DFT (PBEsol) run on delta-WN finished: average volume per atom = 10.1 Å³ per atom [measured: volume 10.23 Å³/atom (diffraction)]
MACE-MPA-0+D3(BJ) (machine-learned potential) run on InSbSeTe2 (R3m) finished: average volume per atom = 28.9 Å³ per atom
MACE-MPA-0 (machine-learned potential) run on (10-10)-oriented hexagonal CdS surface, 7.3 Å slab finished: specific surface energy = 0.29 J/m2
DFT (PBE) run on HfZrO4 (I4_1/a) finished: highest Gamma-point phonon wavenumber of the calculated cell = 687.0 cm^-1, ΔE_mix vs. P42/nmc HfO2 and P42/nmc ZrO2 = 0.311 meV/atom
DFT (PBE) run on AlBN2 (P3m1), neutral Va_N defect (next to 1 B), referenced to the elemental phases, 36 atoms per supercell, biaxial ε_∥ = -1% in (0001) (remark: doubtful: it includes the strain energy of another functional's geometry) finished: E_form = 4.25 eV
PET-MAD-S 1.6 (machine-learned potential) run on lautite (CuAsS) (Pnma), (010) surface plane, 5.7 Å slab finished: specific surface energy = 0.51 J/m2
DFT-LDA run on (100)-oriented Si4C surface (I-4m2), 3.5 Å slab finished: ionisation energy = 4.74 eV
PW91 run on GaS, Cd_Ga defect in a sheet, 1 in every 18 substituted (remark: doubtful) finished: ionisation energy = 5.94 eV
EAM (force field) run on (311)-oriented fcc Al surface, 6.1 Å slab finished: specific surface energy = 1.02 J/m2 [measured: Al (Fm-3m): mean surface energy 0.98 J/m² (solid-vapor surface)]
DFT (PBE) run on CoCu3 (Pm-3m) finished: incompressibility = 148 GPa
MACE-MPA-0+D3(BJ) (machine-learned potential) run on TiGeSi2N4O2 (P1) finished: heat of formation = -1.48 eV atom⁻¹
DFT (PBE) run on Al7P3Sb3As (P1) finished: average volume per atom = 24.8 Å³ per atom
DFT (PBE) run on CdI2-type TiTe2, 2D slab, 2-layer stack finished: near-Fermi-level density of states (DOS, window half-width ≈ 0.2 eV) = 0.460 states/eV per atom
DFT (PBE) run on Hf2ZrS4Te2, 2D slab finished: CBM depth below vacuum = 4.95 eV
DFT-LDA run on In2PAs (P-4m2), neutral Va_As defect, 32-atom simulation cell, with respect to the elemental phases finished: E_form = 2.47 eV
DFT (PBE) run on MgHgS2 (P-4m2), neutral Mg_i defect, 32-atom simulation cell, with respect to the elemental phases finished: E_form = 0.33 eV
DFT (PBEsol) run on (010)-oriented RuAl2N3 surface (Pmmn), 4.2 Å slab finished: work function = 3.92 eV
MS2 run on K2PtH6 (Fm-3m), neutral Va_K defect, simulation box of 36 atoms finished: net μ_spin per cell = 1 Bohr magnetons, maximum local spin moment = 0.038 Bohr magnetons
DFT (PBEsol) run on WMo (Cmmm), (100) surface, 7.9 Å film finished: work function = 4.16 eV
DFT (PBEsol) run on Sn2GeSiO8 (I-4), neutral Si_Sn defect (4-fold site), 24-atom simulation cell, with respect to the elemental phases finished: E_form = -1.04 eV
PET-MAD-S 1.6+D3(BJ) (machine-learned potential) run on InS (R3m), 2D slab, layer number N = 1 finished: heat of formation = -0.70 eV atom⁻¹
r2SCAN meta-GGA run on Y3InP3N (P4/mmm) finished: average volume per atom = 20.8 Å³ per atom
MACE-MPA-0 (machine-learned potential) run on Pb5S4Se (C2/m), neutral Cu_i defect, 30-atom simulation cell, with respect to the elemental phases finished: E_form = 0.82 eV
MACE-MPA-0 (machine-learned potential) run on Ge3SiO8 (C2), neutral O_i defect, 24-atom simulation cell, with respect to the elemental phases finished: E_form = 1.58 eV